Simulation summary

r2SCAN+rVV10 run on Bi1 H3 O6 Zn2 (P2_1/m, monoclinic) finished: ΔHf = -1.2 eV per atom
r2SCAN run on intermetallic CaYPd6 (Fm-3m, cubic) finished: calculated band-gap energy = 0.0 eV
r2SCAN+rVV10 run on LaNd3Ag4Cl16 (P-4) finished: mass density = 4.25 g/cm3, energy relative to the most stable decomposition products = 39 meV atom⁻¹
r2SCAN run on terbium iridium silicide TbIrSi (Pnma, orthorhombic), (101)-oriented surface finished: WF = 2.9 eV
r2SCAN+rVV10 run on copper aluminum fluoride CuAlF6 (P2_1/c, monoclinic) finished: net spin moment = 0.0 μB/atom
r2SCAN run on lanthanum beryllium nitride La3BeN3 (P4/mmm, tetragonal), (001)-oriented surface finished: E_surf = 0.9 J/m^2
r2SCAN run on intermetallic Y3Ru4Al12 (P6_3/mmc, hexagonal), (10-10)-oriented surface (remark: on the YAl2 side of (10−10), next to Ru and Y) finished: dissociation barrier of adsorbed N2 (r2SCAN) = 1.50 eV, N2 dissociation barrier starting from the gas-phase molecule at the r2SCAN level = 0.12 eV, energy of the N2 dissociation transition state with the r2SCAN functional = 0.12 eV
r2SCAN run on V7S8 (P3121) finished: cell volume per atom = 16 Å3/atom
the study of adsorption in BEEF-vdW (on RPBE's structures) run on triiron silicide (Fe3Si) (Pm-3n, cubic), (211)-oriented surface finished: σ_BEEF-vdW(ΔE_ads(H)) = 0.06 eV, σ_BEEF-vdW(ΔE_ads(N)) = 0.28 eV, Bayesian error estimate (BEEF-vdW) for the difference in hydrogen and nitrogen adsorption energies = 0.23 eV
HSE06 run on chalcopyrite silver thioaluminate (I-42d, tetragonal) finished: calculated lowest direct bandgap = 3.21 eV, calculated band gap with SOC = 3.20 eV [experiment: band gap = 3.13 eV (chalcopyrite), band gap = 3.19 eV (single crystal, 300 K, thermoreflectance)]
a learned potential (on structures that it relaxed and DFT didn't) run on silver tantalate (AgTaO3) (Pnma, orthorhombic), ion: O, by: vacancy, directions: 1 finished: MLIP migration energy for vacancy-mediated O diffusion along the most favorable pathway = 0.59 eV
r2SCAN+rVV10 run on Cs2HgBe11NiHf12Te12 (P1) finished: net spin moment = 0.0 μB/atom
r2SCAN run on intermetallic FePd6Cu (Fm-3m, cubic), (100)-oriented surface finished: E_surf = 1.7 J/m^2
r2SCAN run on zirconium lead carbide Zr4Pb3C3 (R-3m, rhombohedral) finished: cell volume per atom = 19 Å3/atom
HSE06 run on CsGaS2-mC16 finished: calculated band-gap energy = 4.4 eV
r2SCAN+rVV10 run on Sr2BeSiH2 (P63/mmc) finished: bulk modulus K = 49 GPa
r2SCAN run on iron aluminum silicide Fe4AlSi3 (P4/mmm, tetragonal) finished: mass density = 6.66 g/cm3, energy relative to the most stable decomposition products = 16 meV atom⁻¹, cohesive energy (E_coh) = 4.81 eV per atom, N(EF) = 0.28 per eV per atom
the study of adsorption in the RPA (on RPBE's orbitals and structures) run on intermetallic Pt3Ag (Cmmm, orthorhombic), (110)-oriented surface finished: E_top − E_other for CO (RPA, most favorable other site) = -0.17 eV
r2SCAN run on scandium hafnium titanium nitride ScHfTi2N4 (P6_3/mmc, hexagonal) finished: net spin moment = 0.0 μB/atom
r2SCAN run on KPd4Se2Cl4 (P-42m) finished: elastic shear modulus = 9 GPa, Young's modulus (Y) = 24 GPa
r2SCAN run on GdNi3 (P3m1), neutral Ni vacancy, Ni-rich finished: E_f = 0.3 eV
r2SCAN run on C4 O1 Sr1 Zr4 (P4/nmm, tetragonal) finished: cell volume per atom = 14 Å3/atom
r2SCAN+rVV10 run on Al16 Mn1 V1 W6 Zn8 (Pm, monoclinic) finished: elastic shear modulus = 108 GPa, Young's modulus (Y) = 263 GPa
HSE06 run on magnesium tin vanadium oxide Mg5SnV12O36 (C2/m, monoclinic) finished: calculated band-gap energy = 1.8 eV
r2SCAN run on strontium aluminum vanadium oxide Sr2AlVO6 (Fm-3m, cubic) finished: energy gain upon hole self-trapping = 0.17 eV, hole polaron level above the VBM = 0.78 eV
r2SCAN+U run on Ni8CrGe7Te8O48 (P312) (remark: the magnetic order is undecided) finished: maximum local moment m_max = 1.76 μB, magnetization = 0.09 T, energy advantage of parallel spin alignment over the best alternative arrangement = -8 meV per magnetic atom
the study of doping limits (r2SCAN, against HSE06's band edges) run on Ag1 Na3 S2 Se6 Y4 (P3m1, trigonal) finished: depth of the n-type pinning level below the bottom of the conduction band = 1.13 eV, p-type pinning energy relative to the VBM = 0.71 eV, lesser of the p-type doping limit above EV and the n-type doping limit below EC = 0.71 eV
r2SCANh run on Ag31Cu(SO4)8Te8 (P1) finished: cell volume per atom = 17 Å3/atom
r2SCAN run on scheelite scandium orthovanadate finished: ΔHf = -3.1 eV per atom
HSE06 run on KAlTe2 (I4/mcm) finished: calculated lowest direct bandgap = 2.59 eV, calculated band gap with SOC = 2.33 eV, mass density = 4.06 g/cm3, energy relative to the most stable decomposition products = 11 meV atom⁻¹
r2SCAN run on Ag1 As3 O12 Pb1 Zn2 (C2/c, monoclinic), (010)-oriented surface finished: E_surf = 0.6 J/m^2
r2SCAN+rVV10 run on Ca1 H3 I1 O6 (R3, rhombohedral), (11-20)-oriented surface (remark: may be polar) finished: E_surf = 0.8 J/m^2